We ran r²SCAN on Ti3Ni (space group Pm-3n) and found that its largest spin moment within a sphere is 0.37 μB and its best other order less best altermagnet is -2.7 meV per magnetic atom.

When Ca2CrNb2O8 (space group P-1) is calculated with r²SCAN+U, the largest spin moment within a sphere is 3.03 μB.

When CaFe2Ge2 (space group C2/m) is calculated with r²SCAN, the largest spin moment within a sphere is 2.68 μB.

We ran r²SCAN on La2Co3Ru (space group Cm) and found that its largest spin moment within a sphere is 1.70 μB.

We ran r²SCAN on Sc3MgC (space group Pmmm) and found that its largest spin moment within a sphere is 0.27 μB.

Experiment gives FeO(OH) (Pnma) an ordered moment of 3.64 μB (for Fe, at 65 K, by neutron diffraction, on a powder). We ran r²SCAN+U on goethite (FeO(OH)) (space group Pnma) and found that its largest spin moment within a sphere is 3.92 μB and its best other order less best altermagnet is -13 meV per magnetic atom.

We ran r²SCAN+rVV10 on GdSeI (space group Pmmn) and found that its largest spin moment within a sphere is 6.99 μB.

We ran r²SCAN on Sc5Co2RhIn2 (space group P4/mbm) and found that its largest spin moment within a sphere is 0.74 μB, its mean spin splitting in the top 1 eV of filled states is 0.039 eV, its mean spin splitting in the bottom 1 eV of empty states is 0.023 eV and its best other order less best altermagnet is 0.1 meV per magnetic atom.